PET-OMat-S (machine-learned potential) gives Ir5Cd (space group P4/mmm) an atomic volume of 15.3 Å^3/atom.
DFT-PBEsol gives strontium metaniobate (SrNb2O6) (space group No. 12) a calculated VBM–CBM gap of 3.62 eV. In experiments on SrNb2O6 (P21/c), the band gap is 4.18 eV (powder, UV-vis diffuse reflectance absorption edge).
PET-OMat-S (machine-learned potential) gives Rb2KTlCl4 (space group P2/m) a lowest zone-center optical phonon frequency (negative if imaginary) of 32.59 cm⁻¹.
DFT-PBEsol gives CaRu2SiGe (space group No. 107) a (ρλ)_ab of 19.33 10⁻¹⁶ Ω m², a ρ_0 × λ (∥ c) of 45.95 10⁻¹⁶ Ω m², a ν_H of 0.286, a polycrystalline longitudinal elastic wave velocity v_l of 5.553 km s⁻¹, a polycrystalline shear wave velocity of 3.039 km s⁻¹ and a Debye temperature (elastic) of 391.4 K.
r2SCAN+D3(BJ) predicts that Al4GeHfO10 (space group No. 38) (remark: doubtful: it includes the strain energy of another functional's geometry) has a formation energy per atom of -3.07 eV/atom.
r2SCAN+D3(BJ)-ATM predicts that BaSr3C8 (space group No. 5) (remark: doubtful: it includes the strain energy of another functional's geometry) has a mixing enthalpy with respect to C2/c BaC2 and C2/c SrC2 of 6.312 meV atom⁻¹.
DFT (LDA) gives orpiment (arsenic(III) sulfide) (remark: doubtful: it relaxed to a cell whose proportions differ from the given one's by over 8%; without LO-TO splitting) an ω_max(Γ) of 383 cm⁻¹.
DFT-PBEsol gives Ca3CdO4 (space group No. 47) ((001) in-plane biaxial strain of -1.5%, no out-of-plane cell relaxation) a strain energy per atom of 5.693 meV atom⁻¹ and a direction-averaged in-plane stress σ_ip (positive for tension) of -4.718 GPa.
DFT-PBEsol gives NaBr (space group P42/mnm) an atomic volume of 36.3 Å^3/atom. When NaBr (Fm-3m) is measured, the volume is 26.64 Å³/atom (diffraction).
DFT-PBEsol gives Ca2STe (space group No. 166) an atomic volume of 26.6 Å^3/atom.
r2SCAN+D3(BJ)-ATM gives Hg3ZnSe2Te2 (space group No. 38) a formation energy per atom of -0.30 eV/atom.
DFT-r2SCAN predicts that LuIr (space group No. 194) has a density of states within about 0.2 eV of the Fermi energy of 0.940 states/eV per atom and a ⟨v_F⟩ of 3.582 10⁵ m/s.